r2SCANh gives Ti2CS (space group P63/mmc) an enthalpy of formation of -1.44 eV/atom.

r2SCAN gives Sr3Fe(CN)3 (space group P-3, No. 147) an enthalpy of formation of -0.65 eV/atom.

r2SCANh predicts that Ti2AlN (space group P63/mmc) has an enthalpy of formation of -1.30 eV/atom.

r2SCAN+rVV10 predicts that Sr3Ca2P3 (space group P63/mcm) has an enthalpy of formation of -1.22 eV/atom.

r2SCAN+U+rVV10 gives NiPdI4 (space group C2/m) an enthalpy of formation of -0.21 eV/atom.

AM05 predicts that SbAs (space group R3m, No. 160) has an enthalpy of formation of -0.01 eV/atom.

r2SCAN+rVV10 gives PuNCl (space group R-3m, No. 166) an enthalpy of formation of -1.97 eV/atom.

r2SCAN predicts that Y3RhN (space group Cmcm) has an enthalpy of formation of -1.07 eV/atom.

r2SCAN+U predicts that double perovskite La2CoFeO6 (space group P21/c) has an enthalpy of formation of -2.71 eV/atom.

r2SCAN+rVV10 predicts that La6CSb2 (space group Fm-3m, No. 225) has an enthalpy of formation of -0.71 eV/atom.

r2SCANh gives rock-salt TiN (space group Fm-3m) an enthalpy of formation of -1.93 eV/atom. Measurements on it find a formation enthalpy of -338 kJ/mol (cubic, 298 K).

r2SCAN+rVV10 predicts that Ba2P (space group Pnnm) has an enthalpy of formation of -1.00 eV/atom.

r2SCAN predicts that LaSn (space group Cmcm) has an enthalpy of formation of -0.92 eV/atom.

r2SCAN predicts that SmRu2 (space group P63/mmc) has an enthalpy of formation of -0.23 eV/atom.

r2SCAN+rVV10 gives FrUS2 (space group P6_3/mmc, No. 194) an enthalpy of formation of -1.72 eV/atom.

r2SCAN predicts that SmZnTl (space group P63/mmc) has an enthalpy of formation of -0.43 eV/atom.

revTPSS gives ErPdSb (space group F-43m) an enthalpy of formation of -1.11 eV/atom.

revTPSS gives pyrite-type PtSb2 (space group Pa-3, No. 205) an enthalpy of formation of -0.46 eV/atom. Experimentally, PtSb2 (Pa-3) has a formation enthalpy of -161 kJ/mol (at 298 K, by direct synthesis calorimetry).

MS2 predicts that L21 Cu2MnIn has an enthalpy of formation of -0.02 eV/atom.

r2SCAN gives Y4Cu3Al (space group Pmm2, No. 25) an enthalpy of formation of -0.26 eV/atom.

r2SCAN+U+rVV10 gives Mn(CO3)(O2) (space group P1, No. 1) an enthalpy of formation of -1.21 eV/atom.

r2SCAN predicts that Ra2EuBiO6 (space group R-3) has an enthalpy of formation of -2.42 eV/atom.

PBE0 gives C15 ZrV2 (space group Fd-3m, No. 227) an enthalpy of formation of -0.06 eV/atom.

r2SCAN gives NaTeF6 (space group P312) an enthalpy of formation of -2.33 eV/atom.